{"compound": "Y5In", "space_group": "P4/mmm", "method": "GGA-PBEsol", "lattice parameter a [angstrom]": 3.532, "c-axis lattice parameter [angstrom]": 14.11, "ρ [g/cm³]": 5.277, "mean nearest-neighbour (NN) spacing [angstrom]": 3.378}
{"compound": "Ti4ZrN4", "space_group": "I4/m", "system": "-4.5% biaxial strain in (001), no Poisson relaxation", "method": "GFN1-xTB (tight binding)", "remark": "without LO-TO splitting", "highest Γ-point phonon frequency [1/cm]": 631}
{"compound": "MnZnSn2O6", "space_group": "R3", "method": "r2SCAN+rVV10", "E_form [eV/atom]": -1.9}
{"compound": "MoNiGe", "space_group": "P-6m2", "method": "SCAN+rVV10", "density of states within about 0.2 eV of the Fermi energy [states/eV per atom]": 0.961, "average electron speed at the Fermi level [10⁵ m/s]": 2.648}
{"compound": "LiCa2AgI6", "space_group": "R3", "method": "PBEsol+D3(BJ)", "electron effective mass [m0]": 0.96}
{"compound": "SbGa3N3As", "space_group": "P3m1", "method": "SCAN+rVV10", "average volume per atom [A^3/atom]": 16}
{"compound": "AgH4MoNSe4", "space_group": "I-4", "method": "r2SCAN+D3(BJ)", "min. optical phonon freq. at Γ (imag. as negative) [1/cm]": -168.8}
{"compound": "Ir2B", "space_group": "P63/mmc", "method": "GGA-PBEsol", "ab-plane electron-phonon resistivity at 300 K [μΩ cm]": 9.379, "ρ_ph(300 K) along c [μΩ cm]": 18.24, "total EPC strength λ": 0.564, "electronic MFP λ_e (T = 300 K) [nm]": 5.889}
{"compound": "wurtzite BP", "space_group": "P63mc", "system": "+2.25% biaxial strain in the (11-20) plane, other dimensions held", "method": "HSE06", "theoretical E_g (direct) [eV]": 3.376, "energy relative to the unstrained structure [meV per atom]": 16.89, "mean in-plane stress (negative in compression) [GPa]": 9.914, "measured": "BP (F-43m): smallest direct gap 4.25 eV (film, photo- and electroreflectance)"}
{"compound": "GdPd2In", "space_group": "Immm", "method": "HISS", "density of states within about 0.4 eV of the Fermi energy [states/eV per atom]": 0.457, "degree of spin polarisation around E_F [%]": 1.77, "maximum spin magnetic moment on a single atom [μB]": 7.128}
{"compound": "WC-type ZrSe", "method": "r2SCAN+D3(BJ)-ATM", "average volume per atom [A^3/atom]": 20}
{"compound": "Mg2ZnN2", "space_group": "C2/m", "method": "SevenNet-l3i5 (machine-learned potential)", "Hill shear modulus [GPa]": 36.33, "polycrystalline Young's modulus (Hill) [GPa]": 95.74, "Poisson's ratio (Hill)": 0.318, "longitudinal acoustic velocity (polycrystalline average) [km/s]": 6.321, "v_t (polycrystal) [km/s]": 3.267, "elastic-constant Debye temperature T_D [K]": 453.3}